First-principles data

At the r2SCAN, averaged at 300 K level, tetragonal H1 Se1 Tl1 (P4/nmm) shows a mean hole mass of 0.40 mₑ.

According to r2SCAN meta-GGA, hexagonal Ca1 P1 Pt1 (P6_3/mmc) has a volume of 19.9 Å³/atom.

According to r2SCAN meta-GGA, rhombohedral Li1 Mo1 N2 (R3m) (remark: the magnetic order is undecided) has a net magnetic moment of 0.08 μB/atom.

According to r2SCAN meta-GGA, tetragonal H6 Tc1 Y2 Zr2 (I4/mmm) has a density of 5.85 g/cm³, an energy above competing phases of 36 meV/atom, a cohesive energy of 4.27 eV/atom and a states at Fermi level of 0.21 per eV per atom.

At the r2SCAN with independent particles and HSE06's gap, at 589 nm level, orthorhombic arsenic pentachloride (Pmmn) shows a birefringence at 589 nm, if that lies below the direct gap of 0.114 and a refractive index at 589 nm, if that lies below the direct gap of 1.83.

At the r2SCAN+D4 level, orthorhombic C1 O4 V1 (Cmm2) shows a volume of 13.4 Å³/atom.

According to evGW0, demicheleite-(Cl) (bismuth sulfochloride) has a theoretical band gap of 2.94 eV. When BiSCl (Pnma) is measured, the band gap is 1.9 eV (powder).

According to r2SCAN meta-GGA, monoclinic Ba1 H4 O6 (C2/c) has a volume of 9.5 Å³/atom.